Computed values

At the PET-OMAD-S (machine-learned potential) level, Rb2ZnGeS4 (I-42m) (remark: without LO-TO splitting) shows an ω_max(Γ) of 381 cm^-1.

According to DFT-PBEsol, Sr2IrAgC (P4/mmm, #123) (remark: without LO-TO splitting) has an ω_max(Γ) of 761 cm^-1.

According to PET-OMAD-S+D3(BJ) (machine-learned potential), InSbSSe2 (P3m1) (+1.5% shear strain between [11-20] and [1-100]) (remark: without LO-TO splitting) has an ω_max(Γ) of 236 cm^-1.

According to HSE06+D3, SbSeCl (C2/m) (+1% biaxial strain in the (100) plane) (remark: without LO-TO splitting) has an ω_max(Γ) of 241 cm^-1.

At the DFT-PBEsol level, Hf4NiSi (I422, #97) (remark: without LO-TO splitting) shows an ω_max(Γ) of 353 cm^-1.

According to vdW-DF3-opt2, P3Cl (Cmc21) (remark: without LO-TO splitting) has an ω_max(Γ) of 456 cm^-1.

At the DFT (r2SCAN) level, Rb4H4TeS3 (Cm, #8) (remark: without LO-TO splitting) shows an ω_max(Γ) of 4283 cm^-1.

At the hybrid DFT (HSE06) level, Sc2RuNi (P4/mmm, #123) (remark: without LO-TO splitting) shows an ω_max(Γ) of 321 cm^-1.

According to SevenNet-l3i5 (machine-learned potential), Ti2Cr (Cmcm, #63) (biaxially strained by -0.5% in the (001) plane) (remark: without LO-TO splitting) has an ω_max(Γ) of 256 cm^-1.

At the DFT (r2SCAN) level, In3Al2Bi2 (C2/m) (on the lattice of In3Ga2Bi2) (remark: doubtful: it relaxed to a cell whose proportions differ from the given one's by over 8%; without LO-TO splitting) shows an ω_max(Γ) of 359 cm^-1.

According to DFT-PBEsol, HgBi2F8 (C2/m, #12) (remark: without LO-TO splitting) has an ω_max(Γ) of 483 cm^-1.

According to DFT (r2SCAN), MoAl2 (Cmmm, #65) (remark: without LO-TO splitting) has an ω_max(Γ) of 416 cm^-1.

At the DFT-PBEsol level, Ga3Al2Bi3Sb2 (C2) (+2.4% biaxial strain in the (001) plane, other dimensions held) (remark: without LO-TO splitting) shows an ω_max(Γ) of 274 cm^-1.

At the DFT (r2SCAN) level, BaMgAl (I4/mmm) (remark: without LO-TO splitting) shows an ω_max(Γ) of 292 cm^-1.

According to PET-OMat-S (machine-learned potential), LaBi4AgS8 (R3m) (on the lattice of LaIn4AgS8) (remark: without LO-TO splitting) has an ω_max(Γ) of 357 cm^-1.

According to MACE-MPA-0 (machine-learned potential), MnCoSi4 (P4/mmm, #123) (remark: without LO-TO splitting) has an ω_max(Γ) of 415 cm^-1.

At the DFT (LDA) level, CaMg2Sb2 (P-3m1) (at 2 GPa) (remark: without LO-TO splitting) shows an ω_max(Γ) of 259 cm^-1.

According to SevenNet-0 (machine-learned potential), Hf3Se (Cmcm, #63) (remark: doubtful: it relaxed to a cell whose proportions differ from the given one's by over 8%; without LO-TO splitting) has an ω_max(Γ) of 212 cm^-1.

Experiment gives unstrained Pb3O4 (minium, P42/mbc) a highest zone-centre phonon of 548 cm⁻¹ (powder, 295 K, micro-Raman). At the DFT (r2SCAN) level, Pb3O4 (Pbam) (+3% uniaxial strain along [010]) (remark: without LO-TO splitting) shows an ω_max(Γ) of 508 cm^-1.

According to DFT (r2SCAN), ordered AlP0.8As0.2 (I-4, #82) (remark: without LO-TO splitting) has an ω_max(Γ) of 435 cm^-1.

At the rVV10 level, CdPSe3 (R-3, #148) (remark: without LO-TO splitting) shows an ω_max(Γ) of 416 cm^-1.

According to PET-OMat-S (machine-learned potential), Ga3NPSb (P3m1, #156) (under +0.75% shear between [0001] and [11-20]) (remark: without LO-TO splitting) has an ω_max(Γ) of 518 cm^-1.

At the SevenNet-0 (machine-learned potential) level, Ti2PdAl8 (P4/mmm) (remark: without LO-TO splitting) shows an ω_max(Γ) of 286 cm^-1.

At the HSE06+D3(BJ) level, CN6O (Pnma, #62) (P = 8 GPa) (remark: without LO-TO splitting) shows an ω_max(Γ) of 2397 cm^-1.

At the rVV10 level, ZrAs2O6F2 (P-3m1, #164) (remark: without LO-TO splitting) shows an ω_max(Γ) of 951 cm^-1.

At the hybrid DFT (HSE06) level, Si2CGe (Fmm2, #42) (-2.4% [001] uniaxial strain, lateral dimensions fixed) (remark: without LO-TO splitting) shows an ω_max(Γ) of 733 cm^-1.

According to DFT (r2SCAN), HfZrO4 (I-4m2) (-0.75% biaxial strain in the (001) plane) (remark: without LO-TO splitting) has an ω_max(Γ) of 663 cm^-1.

At the SOGGA level, KRbLaYTe4 (P2/m, #10) (under biaxial strain of +1.6% in the (001) plane, other dimensions fixed) (remark: without LO-TO splitting) shows an ω_max(Γ) of 159 cm^-1.

According to DFT (r2SCAN), BaCoCu2O4 (P4/mmm, #123) (remark: without LO-TO splitting) has an ω_max(Γ) of 586 cm^-1.

At the hybrid DFT (HSE06) level, V5Cu (Cmmm, #65) (remark: without LO-TO splitting) shows an ω_max(Γ) of 315 cm^-1.

At the DFT (LDA) level, hafnium monosulfide (I4_1md, #109) (remark: without LO-TO splitting) shows an ω_max(Γ) of 368 cm^-1.

At the GAM level, InAlPSb (P2221) (remark: without LO-TO splitting) shows an ω_max(Γ) of 345 cm^-1.